According to r²SCAN, Al4GeC2 (Cmcm) has a cell volume per atom of 16.4 Å^3/atom. According to r2SCAN+U, triclinic Co₃FeF₁₂ (#2) (remark: the magnetic order is undecided) has a highest magnetic moment on any atom of 4.08 Bohr magnetons, a magnetization of 0.02 T and a magnetic energy difference ΔE = E_other − EFM (lowest-energy other order) of -121 meV per magnetic atom. At the r²SCAN level, the (10-11) surface of Sc2BiTe (P-6m2) shows a surface energy per unit area of 0.87 J/m². As measured, Ga2O3 (C2/m) has a volume of 10.44 Å³/atom (273 K, diffraction). At the r²SCAN level, orthorhombic Ga₂O₃ (gallium(III) oxide) (#71) shows a cell volume per atom of 10.2 Å^3/atom. At the HSE level, trigonal Fe₃InO₆ (#164) shows a theoretical electronic band gap of 2.75 eV. At the r2SCAN+rVV10 level, NiHfTe4 (P2/c) shows a theoretical electronic band gap of 0.00 eV. At the r2SCAN+rVV10 level, monoclinic Rb₂PbSn (#15) shows a bulk modulus of 11 GPa. At the r2SCAN with spin-orbit coupling, self-consistent level, Mn7OsIr2Ga2 (I-4m2) shows a MAE per unit volume K in r2SCAN with self-consistent spin-orbit coupling of 11.90 MJ/m³ and a self-consistent r2SCAN magnetic anisotropy energy per magnetic atom of 1.770 meV. According to r²SCAN, Ba4GeC3 (C2/m) has a ρ of 4.47 g cm⁻³ and an energy of cohesion of 4.68 eV/atom. At the HSE level, CaCuAs (P4/nmm) shows a theoretical electronic band gap of 0.38 eV. According to HSE, orthorhombic Li₄AgO₃ (#47) has a theoretical electronic band gap of 2.07 eV. At the r²SCAN level, triclinic BaCo₄N₂ (#2) (remark: the magnetic order is undecided) shows a net spin moment of 1.08 μ_B/atom.